Simulation summary

V2CrBC2 in Cmcm | r2SCAN | B0 272 GPa
CuScCl4 in Cmcm | r2SCAN | B0 29 GPa
YCo in Pm-3m, no spin | r2SCAN | B0 97 GPa
LiSnS2 in R-3m | PBE | B0 46 GPa
Ag3VO4 in C2/c | r²SCAN+rVV10 | B0 78 GPa
LaBi2O4Cl in P4/mmm | r²SCAN+rVV10 | B0 76 GPa
SrMgCoIn4 in P4/mmm | r2SCAN | B0 48 GPa
TbMgCu in P-62m | PBE | B0 59 GPa
Pa3HfS4 in Pm-3m | r2SCAN | B0 148 GPa
ordered Mg0.5Cd0.5Te in I-42d | r2SCAN | B0 39 GPa
barium monoferrite (BaFe2S4) | r2SCAN | B0 31 GPa
V3B2S2 in P-3m1 | PBE | B0 204 GPa
Nb3V3Sn2 in R32 | PBE | B0 159 GPa
CsZnBi in P6_3/mmc | r²SCAN+rVV10 | B0 24 GPa
CrMn2C2 in Pnma | PBE | B0 302 GPa
LuCo3B2 in P6/mmm | PBE | B0 216 GPa
LaRhBi in Pnma | r2SCAN | B0 89 GPa
K2NaInBi2 in Ibam | r²SCAN+rVV10 | B0 19 GPa
CrN in Pm-3m | PBE | B0 307 GPa; vs lab value: CrN (Pnma): bulk modulus 262 GPa (powder, 295 K, synchrotron XRD in a diamond-anvil cell)
Cs2CeCl6 in P-3m1 | r2SCAN | B0 14 GPa
HfIrSi in Pnma | PBE | B0 213 GPa
GdZnAl in P63mc | r2SCAN | B0 73 GPa
CsCl-type LuRh | PBE | B0 123 GPa
CuGaSiSe4 in I-4 | r²SCAN+rVV10 | B0 54 GPa